Computed values

optB88-vdW run on Au3In in #139 finished: volume = 19.0 Å³/atom; vs lab value: Au3In (Pmmn): volume 17.98 Å³/atom (diffraction)
PET-MAD-S 1.6 (machine-learned potential) run on AlN in #160, at 7.5 GPa finished: volume = 10.1 Å³/atom; vs lab value: AlN (P63mc) at ambient pressure: volume 10.43 Å³/atom (diffraction)